Crystal  Symmetry  Case  Theory  Remark  Result  experiment
rocksalt CrN  Fm-3m  -  r2SCAN+rVV10  not the ground state  density of states N(E) averaged over approximately E_F ± 0.2 eV 0.319 states/eV per atom; Fermi velocity averaged over the Fermi surface 2.746 10⁵ m/s; spin polarization near E_F 73.34 %; largest atomic spin magnetic moment 2.856 μB  ordered moment 2.4 μB (for Cr, in the orthorhombic phase below the Néel point, by neutron diffraction)
Sn3Ge5  Cm  -  LAK  -  density of states N(E) averaged over approximately E_F ± 0.2 eV 0.049 states/eV per atom  -
Pb₂SnLa  P4/mmm  -  PBEsol  -  density of states N(E) averaged over approximately E_F ± 0.2 eV 0.643 states/eV per atom  -
Mn2IrCo  C2/m  at 7.5 GPa  PBEsol  not the ground state  density of states N(E) averaged over approximately E_F ± 0.2 eV 1.444 states/eV per atom; Fermi velocity averaged over the Fermi surface 2.859 10⁵ m/s; spin polarization near E_F -5.14 %; largest atomic spin magnetic moment 0.188 μB  -
NiCoGeSi  P2₁/m  (010) biaxial strain, ε = +2%  revPBE  -  density of states N(E) averaged over approximately E_F ± 0.2 eV 0.442 states/eV per atom; E_strained − E_unstrained 3.986 meV per atom; direction-averaged in-plane stress σ_ip (positive for tension) 2.735 GPa  -
Ga₃Au  Pm-3n  external pressure of 2.5 GPa  r²SCAN  doubtful  density of states N(E) averaged over approximately E_F ± 0.2 eV 0.374 states/eV per atom  -
Nd2CuO4  I4/mmm  +0.75% biaxial strain in the (001) plane  r²SCAN  -  density of states N(E) averaged over approximately E_F ± 0.2 eV 1.241 states/eV per atom; spin polarization near E_F 93.34 %; largest atomic spin magnetic moment 2.827 μB; E_strained − E_unstrained 1.830 meV per atom; direction-averaged in-plane stress σ_ip (positive for tension) 2.930 GPa  unstrained Nd2CuO4 (I4/mmm): ordered moment 1.3 μB (for Nd, 0.4 K, neutron diffraction)
ordered InP₀.₂₅Sb₀.₇₅  P3m1  (0001) biaxial strain, ε = -1.6%  PBEsol  -  density of states N(E) averaged over approximately E_F ± 0.2 eV 0.053 states/eV per atom; E_strained − E_unstrained 5.107 meV per atom; direction-averaged in-plane stress σ_ip (positive for tension) -1.616 GPa  -
TaCs₂Cl₆  Fm-3m  -  PBE  -  density of states N(E) averaged over approximately E_F ± 0.2 eV 1.006 states/eV per atom; G_VRH 4.56 GPa; VRH Young's modulus 11.74 GPa; elastic stiffness coefficient c11 13.95 GPa; elastic stiffness coefficient c12 6.85 GPa; elastic stiffness coefficient c44 5.38 GPa  -
CSi₃  R3m  -  PBEsol  -  density of states N(E) averaged over approximately E_F ± 0.2 eV 0.222 states/eV per atom; Fermi velocity averaged over the Fermi surface 7.904 10⁵ m/s  -
Cd₃SSe₂  P-3m1  -  PBE  doubtful  density of states N(E) averaged over approximately E_F ± 0.2 eV 0.128 states/eV per atom  -
Pd₂SrP₂  I4/mmm  -  PBEsol  -  density of states N(E) averaged over approximately E_F ± 0.2 eV 0.367 states/eV per atom  -
PdTiSi₄  F222  external pressure of 20 GPa  PBEsol  -  density of states N(E) averaged over approximately E_F ± 0.2 eV 0.539 states/eV per atom  -
HfCrCN  R3m  -  SCAN  -  density of states N(E) averaged over approximately E_F ± 0.2 eV 0.204 states/eV per atom; Fermi velocity averaged over the Fermi surface 4.424 10⁵ m/s; spin polarization near E_F 48.21 %; largest atomic spin magnetic moment 2.717 μB  -
TaSnTiS₆  P3m1  -  r²SCAN  -  density of states N(E) averaged over approximately E_F ± 0.2 eV 0.270 states/eV per atom  -
Ga₃Pt₅  Cmmm  external pressure of 10 GPa  PBEsol  -  density of states N(E) averaged over approximately E_F ± 0.2 eV 0.333 states/eV per atom  -